Simulation summary

compound; space group; system; method; result; measured
CaCoSi2O6; C2/c; spins ferromagnetic; r2SCAN meta-GGA; maximum atom-resolved spin moment 2.707 Bohr magnetons; CaCoSi2O6 (C2/c): ordered moment 3.3 μB (for Co, give or take 0.15, by neutron diffraction, on a powder)
CdNiCr₃O₈; #166; -; PBE+U; maximum atom-resolved spin moment 2.200 Bohr magnetons; -
KZnCrF6; Imma; -; PBE+U; maximum atom-resolved spin moment 2.910 Bohr magnetons; -
RbVReO₆; #46; -; PBE+U; maximum atom-resolved spin moment 1.000 Bohr magnetons; -
Cr2SbFeO6; R3; -; PBE+U; maximum atom-resolved spin moment 3.740 Bohr magnetons; -
Fe₄AuC₂P; #140; -; DFT (PBE); maximum atom-resolved spin moment 2.170 Bohr magnetons; -
Sr₅V₂Mn₃O₁₅; #1; -; PBE+U; maximum atom-resolved spin moment 2.990 Bohr magnetons; -
Mn5Au4Cu; Imma; -; DFT (PBE); maximum atom-resolved spin moment 3.860 Bohr magnetons; -
Cr₄S₃OBr₄; -; 2D form, ε_biax = +2% in plane; DFT (PBEsol); "maximum atom-resolved spin moment 2.793 Bohr magnetons; energy difference ΔE with respect to the unstrained lattice 7.023 meV/atom; mean normal membrane stress (tension positive) 2.218 N/m"; -
ordered MnS₀.₅Se₀.₅; #12; [001] axis strained uniaxially by +0.8%; HSE06 hybrid DFT; maximum atom-resolved spin moment 4.390 Bohr magnetons; -
α-manganic oxide; #206; +1.5% [001] uniaxial strain, lateral dimensions fixed; PBE+U; maximum atom-resolved spin moment 4.014 Bohr magnetons; unstrained Mn2O3 (Pbca): ordered moment 3.1 μB (for Mn, 2 K, neutron powder diffraction)
Fe₃SO₆; #146; pressurized to 10 GPa; HSEsol; maximum atom-resolved spin moment 4.028 Bohr magnetons; -